First-principles data

YInHfTe5 (P-1) by r2SCAN+rVV10 -> cell volume per atom 34.4 Å³/atom
Ir3BSb (P21/m, monoclinic) by r2SCAN+rVV10 -> cell volume per atom 15.3 Å³/atom
BeAl2Sn2N4 (P21, monoclinic) by r2SCAN+rVV10 -> cell volume per atom 12.8 Å³/atom
Sc6MnNi (Imm2, orthorhombic), treated as non-magnetic by r2SCAN meta-GGA -> cell volume per atom 19.8 Å³/atom
FeAs2 (Pnnm) by r2SCAN meta-GGA -> cell volume per atom 15.2 Å³/atom [experiment: volume = 15.23 Å³/atom (diffraction)]
V3Tc3MnRu (P4mm, tetragonal) by r2SCAN+rVV10 -> cell volume per atom 13.5 Å³/atom
Cr5C2Se (P21, monoclinic) by r2SCAN meta-GGA -> cell volume per atom 12.8 Å³/atom
La2TiAu4O2 (P4/mmm, tetragonal) by r2SCAN meta-GGA -> cell volume per atom 20.8 Å³/atom
HgBH3Te (Pnma) by r2SCAN+rVV10 -> cell volume per atom 16.5 Å³/atom
Al2VO4 (C2/m, monoclinic) by r2SCAN+U -> cell volume per atom 9.6 Å³/atom
BaCr2RuO6 (P-1, triclinic) by r2SCAN+U -> cell volume per atom 11.6 Å³/atom
PrH3 (Pmmn, orthorhombic) by r2SCAN meta-GGA -> cell volume per atom 10.6 Å³/atom
CeYPaO6 (Cmmm, orthorhombic) by r2SCAN meta-GGA -> cell volume per atom 13.0 Å³/atom
AlSi6 (Pmm2, orthorhombic) by r2SCAN meta-GGA -> cell volume per atom 19.7 Å³/atom
CsAgF6 (R-3, rhombohedral) by r2SCANh -> cell volume per atom 17.5 Å³/atom
VMn2 (I4/mmm, tetragonal) by DFT (PBEsol) -> cell volume per atom 11.1 Å³/atom